DFT results

With PET-MAD-S 1.6+D3(BJ) (machine-learned potential), we obtain for C11H7N (P21) (+2.25% biaxial strain in the (001) plane) a V/N of 10.4 Å³/atom. In the lab, unstrained C11H7N (P21) shows a volume of 10.20 Å³/atom (100 K, diffraction).
With GGA-PBEsol, we obtain for Cr₂LaSi₂ (I4/mmm, No. 139) (under uniaxial strain of -0.8% in the [110] direction) a V/N of 17.2 Å³/atom.
With DFT-LDA, we obtain for antiperovskite SnBa₃O a V/N of 30.3 Å³/atom. In experiments on it, the volume is 32.34 Å³/atom (diffraction).
Calculations on LiRhSe2 (P-3m1) (at 16 GPa) with WC yield a V/N of 14.7 Å³/atom.
Calculations on Ta4SeS11 (Pm) (+1% biaxial strain in the (010) plane) with rev-vdW-DF2 yield a V/N of 19.2 Å³/atom.
With r²SCAN, we obtain for Ti3Bi2Sb (Cmcm) a V/N of 21.6 Å³/atom.
With r2SCAN-L, we obtain for CoRuZrGe (F4̄3m, No. 216) a V/N of 14.8 Å³/atom.
Calculations on Ir7Al3 (C2/m) (-1% biaxial strain in the (010) plane) with PET-OMat-S (machine-learned potential) yield a V/N of 14.1 Å³/atom.
With GGA-PBEsol, we obtain for SnFeLaBaO₆ (Pc, No. 7) (nonmagnetic calculation) a V/N of 12.4 Å³/atom.
Calculations on NbMnPd6 (P4/mmm) (at 10 GPa) with SevenNet-l3i5 (machine-learned potential) yield a V/N of 14.7 Å³/atom.
Calculations on CuRu₄Ta₃ (Pmmm, No. 47) (under uniaxial strain of -1% in the [001] direction) with MACE-MPA-0 (machine-learned potential) yield a V/N of 15.1 Å³/atom.
Calculations on Ru₂BC₃ (Fmm2, No. 42) with GGA-PBEsol yield a V/N of 8.7 Å³/atom.
With r2SCAN+SOC, we obtain for Mo4CuGeC2 (P-6m2) a V/N of 13.0 Å³/atom.
Calculations on BiSn₂Ag₆Ni₃ (P3m1, No. 156) with HSE03 yield a V/N of 17.5 Å³/atom.
Calculations on PtPd₂CoTe₆ (R3̄, No. 148) (under 2 GPa) with MACE-MPA-0 (machine-learned potential) yield a V/N of 23.0 Å³/atom.
Calculations on Ce3Pt4Ge2Si2 (Immm) with GGA-PBEsol yield a V/N of 19.0 Å³/atom.
Calculations on CsCl-type SrO with SCAN yield a V/N of 15.0 Å³/atom. In experiments on SrO (Fm-3m), the volume is 17.18 Å³/atom (diffraction).
With PBEsol+U, we obtain for cubic perovskite MnKCl₃ ((111) plane strained biaxially by -2%) a V/N of 24.6 Å³/atom.
With r2SCAN+D3(BJ), we obtain for C₂₀H₁₃Br₂Sb (P1̄, No. 2) a V/N of 11.8 Å³/atom.
With MS0, we obtain for Rh₂LaP (Cmmm, No. 65) a V/N of 18.1 Å³/atom.
Calculations on Co3Pd4Ni (Pmm2) (-1% uniaxial strain along [010]) with PET-OMat-S (machine-learned potential) yield a V/N of 13.2 Å³/atom.
Calculations on NiCoHfSc (F4̄3m, No. 216) with r²SCAN yield a V/N of 15.4 Å³/atom.
With DFT-LDA, we obtain for Y₄SeTe₂ (R3̄m, No. 166) a V/N of 27.0 Å³/atom.
Calculations on Zn₄Lu₃Si₂ (P6̄2m, No. 189) with AM05 yield a V/N of 17.3 Å³/atom.